As2TeS6 in C2/m / r2SCAN+D4 / magnetic moment: 0.00 μB per atom
CoP3 in Im-3, oxygen interstitial / r²SCAN / volume that one added O atom takes up: 9.5 Å³ / change of the cell's net moment with one O atom added: 0.00 μB
Co2PdNb4Se12 in C2/m / r2SCAN+rVV10 / density: 6.32 g/cm³ / energy above competing phases: -6 meV/atom / cohesive energy: 4.69 eV/atom / states at Fermi level: 0.10 per eV per atom
β-K2SO4-type Tl2SeO4 (100) surface / r²SCAN (remark: perhaps lowered by a distortion) / surface energy: 0.13 J/m²
CuMg2GaSe4 in I-42m / r2SCAN+rVV10 / shear modulus: 22 GPa / Young's modulus: 58 GPa
NaYIrO4 in Amm2 / r²SCAN / formation energy: -2.15 eV per atom
La2O in P-3m1 / r²SCAN / largest atomic moment: 0.09 μB / magnetisation: 0.00 T / size of the spin polarisation at Fermi level: 0.00 %
MnPd5S in P4/mmm / r²SCAN / bulk modulus: 156 GPa
Ti2V2Ru (107) surface in I4/mmm / r²SCAN / surface energy: 2.49 J/m²
Heusler Ni2HfAl in Fm-3m / PBEsol / bulk modulus: 174 GPa
pyrochlore Nd2Zr2O7 / r2SCAN, at 300 K with vibrations / volume at 300 K with vibrations by r2SCAN: 14.14 Å³ per atom; vs lab value: volume 13.86 Å³/atom (diffraction)
Y3SCl3 (0001) surface in R-3 / r2SCAN+rVV10 / work function: 3.69 eV
TaV2C2 in R-3m / LDA / formation energy: -0.57 eV per atom
AuBi2 in C2/c / r²SCAN / magnetic moment: 0.00 μB per atom
ZrMoO4 in I41/amd / vdW-DF-cx / density: 6.69 g/cm³ / energy above competing phases: 193 meV/atom
Mg3Cr8SbF48 in P-1 / r2SCAN+U+rVV10 / bulk modulus: 24 GPa
ZrCu2Si2 in I4/mmm, (103) surface / r²SCAN / work function: 4.43 eV
PbTe3 in P21/m / optB86b-vdW / barrier to sliding: 25.01 meV/Å² / barrier to sliding, at the harder gap if there are two: 25.01 meV/Å²
Li5TaO5 in C2/m / r2SCAN, without spin-orbit coupling, averaged at 300 K, over all directions / mean hole mass: 2.04 mₑ
GdNi2Ge2 in I4/mmm / r²SCAN / elongation of the equilibrium shape: 1 / flatness of the equilibrium shape: 1.41 / mean surface energy of the equilibrium shape: 1.309 J/m² / formation energy of a 5 nm particle: -0.521 eV per atom / sphericity of the equilibrium shape: 0.91
WRh7 in Cmmm / r²SCAN / volume: 13.9 Å³ per atom
In3AlAs4 in P-43m, Te on As's site / a hydrogen-like model (on r2SCAN+rVV10's band mass) (remark: a hydrogen-like estimate) / defect's donor level by HSE06, below the conduction-band bottom: 0.01 eV / defect's deepest level by HSE06, from the nearer band edge: 0.01 eV
ZrVMo in Imma, (001) surface / r²SCAN / surface energy: 2.47 J/m²
Fe3Si in Fm-3m, neutral iron-site vacancy / r²SCAN / change of the net moment by a vacancy: -0.25 μB
Ca3Sn2O7 in Cmc21 / r²SCAN / bulk modulus: 147 GPa
Sr2ZnO3 in C2/c / the study of doping limits (r2SCAN, against HSE06's band edges) / n-type doping limit below the conduction-band bottom: 0.63 eV / p-type doping limit above the valence-band top: 0.39 eV
CeRhAsN in P4/nmm / r²SCAN / elongation of the equilibrium shape: 1 / flatness of the equilibrium shape: 1.55 / mean surface energy of the equilibrium shape: 1.04 J/m² / formation energy of a 5 nm particle: -1.121 eV per atom / sphericity of the equilibrium shape: 0.89 / share of the equilibrium shape on {001}: 9 %
cristobalite-like GeSe2 (110) surface in I-42d / r2SCAN+rVV10 / surface energy: 0.48 J/m²
Ag2(ClO4)(SCN) in C2/c / HSE06 / calculated least direct gap: 4.04 eV / calculated band gap with spin-orbit coupling: 4.01 eV / density: 3.77 g/cm³ / energy above competing phases: 957 meV/atom
AlTaO4 in Pbcn, neutral O vacancy / r²SCAN / change of the net moment by a vacancy: 0.00 μB
Tm2Pt in Pnma / r²SCAN (remark: 4f moments left out) / magnetic moment: 0.00 μB per atom
LiIrSn4 in I4/mcm / r2SCAN+rVV10 / magnetic moment: 0.00 μB per atom